DFT results

| Crystal | Symmetry | System | Theory | V/N [Å3/atom] | lab value |
|---|---|---|---|---|---|
| Ni2Te3O8 | No. 15 | - | r2SCAN+U | 14.2 | - |
| ordered Hg0.2Cd0.8Se | No. 160 | - | HSE06+D3 | 27.8 | - |
| thallium silver sulfide TlAgS | No. 62 | - | DFT (r2SCAN) | 24.3 | - |
| lanthanum nickel iridium silicide La2Ni3IrSi4 | No. 99 | - | DFT (r2SCAN) | 16.6 | - |
| orthorhombic BeSiN2 | Pna21 | - | DFT (r2SCAN) | 8.3 | volume 8.36 Å³/atom (diffraction) |
| rock-salt SnTe | Fm-3m | no spin | r2SCAN+rVV10 | 31.7 | SnTe (Fm-3m): volume 31.11 Å³/atom (diffraction) |
| AlCrO3 | P21/m | - | r2SCAN+U+rVV10 | 10.6 | - |
| potassium bisulfide (KSH) | No. 11 | - | r2SCAN+rVV10 | 22.4 | - |
| barium antimonide BaSb2 | No. 11 | - | r2SCAN+rVV10 | 35.3 | volume 34.73 Å³/atom (293 K, diffraction) |
| Ra4Sb4Se11 | No. 58 | - | r2SCAN+rVV10 | 31.7 | - |
| La2PI2 | No. 164 | - | r2SCAN+rVV10 | 35.3 | - |
| LiMgCuAl | F-43m | - | DFT (r2SCAN) | 14.6 | - |
| La4Ti5Te3O24 | No. 1 | - | DFT (r2SCAN) | 13.4 | - |
| mercury aluminum selenide Hg3Al2Se6 | No. 5 | - | DFT (r2SCAN) | 27.0 | - |
| aluminium telluride (Al2Te3) | No. 9 | - | r2SCAN+rVV10 | 31.7 | - |
| scandium molybdenum oxide ScMoO4 | No. 2 | spin-paired calculation | hybrid DFT (HSE06) | 11.4 | - |
| KAlF4 | P21/m | - | r2SCAN+rVV10 | 13.3 | volume 13.58 Å³/atom (diffraction) |
| scandium antimonide ScSb5 | No. 11 | - | DFT (r2SCAN) | 29.3 | - |
| rubidium tantalum oxide Rb8Ta6O19 | No. 148 | - | DFT (r2SCAN) | 21.5 | - |
| intermetallic Ba12Pd5Cu | No. 12 | - | r2SCAN+rVV10 | 45.3 | - |
| Ag8In8Te7Se8S | C2 | - | HSEsol | 29.3 | - |
| yttrium indium aluminum oxide Y8InAl7O24 | No. 2 | - | r2SCAN0 | 10.4 | - |
| scandium magnesium nitride Sc3MgN | No. 221 | - | DFT (r2SCAN) | 18.4 | - |
| Cu2CdGeTe3S | No. 8 | - | DFT (r2SCAN) | 26.2 | - |
| intermetallic MnCo5Al4 | No. 123 | - | DFT (r2SCAN) | 11.4 | - |
| barium bismuth oxide Ba4BiO6 | No. 167 | - | DFT (r2SCAN) | 19.1 | - |
| zirconium gallium carbide Zr3Ga3C5 | No. 194 | - | DFT (r2SCAN) | 12.6 | - |
| Ce5CO4 | No. 87 | - | DFT (r2SCAN) | 16.3 | - |
| intermetallic SrAgSn | No. 62 | - | DFT (r2SCAN) | 27.2 | - |
| copper gallium germanide Cu12Ga3Ge | No. 25 | - | DFT (r2SCAN) | 12.2 | - |
| zinc blende beryllium telluride | - | spin-paired calculation | r2SCAN+rVV10 | 22.4 | - |
| Ca3GeN3 | R-3 | - | hybrid DFT (HSE06) | 16.1 | - |